Simulation summary

At the LDA level, NaNi2O4Zn (C2/m) (compare: mixture) shows a LDA equilibrium volume of 9.00 Å³/atom, a LDA formation energy of -1.262 eV/atom and a maximum atomic moment m_max within the LDA of 1.15 Bohr magnetons.
According to r²SCAN, F6GeIn2 (P-3m1) has a calculated E_g (direct) of 4.02 eV.
According to r²SCAN, Li2Ni2GeSi (P4mm) has a density of 4.35 g/cm^3, an energy above the convex hull of competing phases of 98 meV atom⁻¹, a cohesive energy (E_coh) of 3.85 eV/atom and a DOS at E_F of 0.38 per eV per atom.
According to r²SCAN, with a core hole, Pd5Se6Tl2 (R-3m) (element: Pd) has a mean E_B(Pd 3d5/2) with the core hole included of 336.34 eV and a range of Pd 3d5/2 core-level binding energies across sites of 1.18 eV.
According to anisotropic Eliashberg theory in r²SCAN, C4Y (Cmcm) has a T_c (anisotropic Eliashberg, r2SCAN) of 0.5 K.
At the HSE level, Ruddlesden–Popper Li2Nb2O7Sr (Cmcm) shows a volume per atom of 12 Å³/atom. Experimentally, Li2Nb2O7Sr (Cmcm) has a volume of 11.74 Å³/atom (diffraction).
At the r²SCAN level, Al2Cu3Y (Cmmm) shows an intrinsic resistivity at 300 K of 11 micro-ohm cm.
According to a calculation of effective masses (r²SCAN on HSE06's structure, without spin-orbit coupling), potassium lutetium sulfide (KLuS2) (R-3m) has a m_h* along the lightest direction of 0.58 m₀, a maximum eigenvalue of the hole effective-mass tensor of 4.51 m₀, an energy separation to the next band at the valence band maximum of 0.00 eV, a closest approach in energy of the next band to the lowest conduction band in the vicinity of the CBM of 2.54 eV, a smallest separation ΔE_min to the next band for near-edge hole states of 0.00 eV and a r2SCAN mean effective mass m* of the heavier carrier type of 0.82 m₀.
At the r²SCAN level, C5Tc2Ti4 (P-3m1) shows a ΔE_f of -0.7 eV/atom.
According to Boltzmann equation in r²SCAN, Ca2ScSbO6 (P21/c) has a r2SCAN direction-averaged lattice thermal conductivity κ_L at 300 K of 6.93 W/(m·K).
According to r²SCAN+rVV10, ordered Cs0.5Rb0.5Br2.5Cl0.5 (Pmn21) has a magnetization M of 0.0 Bohr magnetons per atom.
At the r²SCAN+rVV10 level, bismuth chloride oxide (BiOCl) (Pnma) shows a magnetization M of 0.0 Bohr magnetons per atom.
According to the Bethe-Salpeter equation (on r²SCAN's bands), cubic barium zirconate (Pm-3m) has a BSE-calculated electron–hole binding energy of the lowest-lying spin-singlet exciton of 0.336 eV, an E(first bright exciton) − E(S_1) of 19 meV, an E(first non-dark singlet) − E(S_1) of 19 meV, a total oscillator strength of the lowest bright exciton of 2.00 per nm³, a lowest bright exciton oscillator strength for optimally polarised light of 2.0 per nm³ and a singlet–triplet exchange splitting of the lowest exciton of 24.4 meV.
According to r²SCAN, B2HgTe4 (I-4) has a density of 6.64 g/cm^3, an energy above the convex hull of competing phases of 205 meV atom⁻¹ and a cohesive energy (E_coh) of 2.98 eV/atom.
According to the Bethe-Salpeter equation (on r²SCAN's bands), F2K2S2Zr (C2/m) has a BSE-calculated electron–hole binding energy of the lowest-lying spin-singlet exciton of 0.877 eV, an E(first bright exciton) − E(S_1) of 0.000 meV, an E(first non-dark singlet) − E(S_1) of 0.000 meV, a total oscillator strength of the lowest bright exciton of 1.71 per nm³, a lowest bright exciton oscillator strength for optimally polarised light of 5.1 per nm³ and a singlet–triplet exchange splitting of the lowest exciton of 132.8 meV.
According to PBEsol, harmonic, Hf2AuBe2 (P4/mbm) (element: Au) has a lowest Γ-point optical phonon frequency (PBEsol, negative if imaginary) of 68 1/cm, a PBEsol wavenumber of the highest mode at q = 0 with no LO-TO correction of 573 1/cm, a PBEsol frequency of the softest cell-doubling mode (negative values denote imaginary modes) of 52 1/cm, a PBEsol frequency of the most unstable phonon mode (negative, or 0 if no mode is unstable) of 0 1/cm, a PBEsol highest phonon frequency ω_max of 576 1/cm and a ⟨ω_ph⟩ from PBEsol of 264 1/cm.